Within HISS, Al5 Co1 Cu4 (space group C2/m, monoclinic) is found to have a volume of 13.4 Å³/atom.
WCo2Zn (space group P4/mmm) was studied in SevenNet-l3i5 (machine-learned potential) (remark: doubtful: it relaxed to a cell whose proportions differ from the given one's by over 8%), where its formation energy equals -0.03 eV/atom.
Within HSE06, Hf1 Rh3 Ta2 Zn6 (space group Cmm2, orthorhombic) is found to have a calculated band gap of 0.00 eV.
Al1 Ce2 Rh3 (space group R-3m, rhombohedral) was studied in WC, where its volume equals 17.7 Å³/atom.
BaBi2O4 (space group R-3m) was studied in rev-vdW-DF2 (remark: without LO-TO splitting), where its highest zone-center phonon frequency equals 649 cm-1.
Within rev-vdW-DF2, F6 Ge2 Ni1 (space group C2/m, monoclinic) is found to have a volume of 15.2 Å³/atom.
Within PBEsol, O2 Si1 (space group P21/c, monoclinic) (remark: doubtful: it relaxed to a cell whose proportions differ from the given one's by over 8%) is found to have a hole mass (harmonic mean over directions) of 2.893 m_e.
Al3 Mo4 Nb1 (space group P4/mmm, tetragonal) was studied in r2SCAN, where its volume equals 15.7 Å³/atom.
V5Se2S2 (space group C2/m) (+1.2% biaxial strain in the (001) plane) was studied in TASK, where its density of states within about 0.2 eV of the Fermi level equals 0.638 states/eV per atom.
Cl7 Nb3 Te1 (space group P3m1, trigonal) was studied in rev-vdW-DF2 (remark: doubtful), where its hole mass (harmonic mean over directions) equals 4.419 m_e.
Within r2SCAN, TiTa2Mo (space group Fm-3m) is found to have a volume of 17.0 Å³/atom.
Within LAK, CuSiBiS (space group R3m) is found to have a calculated band gap of 0.54 eV.
Within PET-OMat-S (machine-learned potential), EuCuSF (space group P4/nmm) (-1% uniaxial strain along [001]) is found to have an energy relative to the unstrained cell of 0.401 meV/atom and a uniaxial stress, positive in tension of -0.736 GPa.
Sn3Si6C (space group Imm2) (-0.5% biaxial strain in the (001) plane) was studied in WC (remark: doubtful: the k-mesh, or the interpolation on it, may be too coarse), where its density of states within about 0.2 eV of the Fermi level equals 0.131 states/eV per atom.
Within r2SCAN, Hg1 Pb2 Se4 Zn1 (space group Pmmm, orthorhombic) is found to have a density of 8.067 g/cm³, a mean distance to the nearest neighbour of 2.836 Å, a lattice constant a of 4.104 Å, a lattice constant b of 5.802 Å, a lattice constant c of 8.613 Å and a mean distance from the Hg site to its 6 nearest neighbours of 3.138 Å.
Within PET-OMat-S (machine-learned potential), Sb1 Sc1 Y1 (space group I4/mmm, tetragonal) is found to have an elastic constant C44 of 37.90 GPa, a Poisson's ratio (Hill average) of 0.252, a longitudinal speed of sound in a polycrystal of 4.704 km/s, a transverse speed of sound in a polycrystal of 2.708 km/s and an elastic Debye temperature of 302.9 K.
Within HLE16, Ba2BiTaO6 (space group C2/m) is found to have a calculated smallest direct gap of 3.041 eV. In the lab, Ba2BiTaO6 (R-3) shows a band gap of 3.2 eV (film, 40 nm, optical absorption).
Within PBEsol+DMFT, Ba1 Fe1 O6 Sc1 Sr1 (space group F-43m, cubic) is found to have a largest lasting moment of a d shell in the paramagnet of 2.887 μB and a largest instantaneous moment of a d shell of 3.146 μB.
O6 Si2 Sn1 Zn1 (space group R3, rhombohedral) was studied in HSE06, where its calculated band gap equals 3.75 eV.
Within LAK, PdAuAgIn (space group F-43m) is found to have a density of states within about 0.2 eV of the Fermi level of 0.305 states/eV per atom and a mean Fermi velocity of 12.26 10⁵ m/s.
Al2 Mo1 Ti3 (space group P-3m1, trigonal) (-1.5% [0001] uniaxial strain) was studied in MS-B86bl, where its energy relative to the unstrained cell equals 3.593 meV/atom.
Within PBEsol, Al1 Cu1 O1 Te1 (space group P4/nmm, tetragonal) is found to have a lowest optical phonon at the zone centre (negative if imaginary) of -33.06 cm⁻¹.
SrPb3 (space group R-3m) was studied in PBEsol, where its volume equals 30.6 Å³/atom. In the lab, SrPb3 (P4/mmm) shows a volume of 30.84 Å³/atom (diffraction).
Within vdW-DF3-opt2, Mg4RhPd2Ag (space group R-3m) is found to have a density of states within about 0.2 eV of the Fermi level of 0.418 states/eV per atom.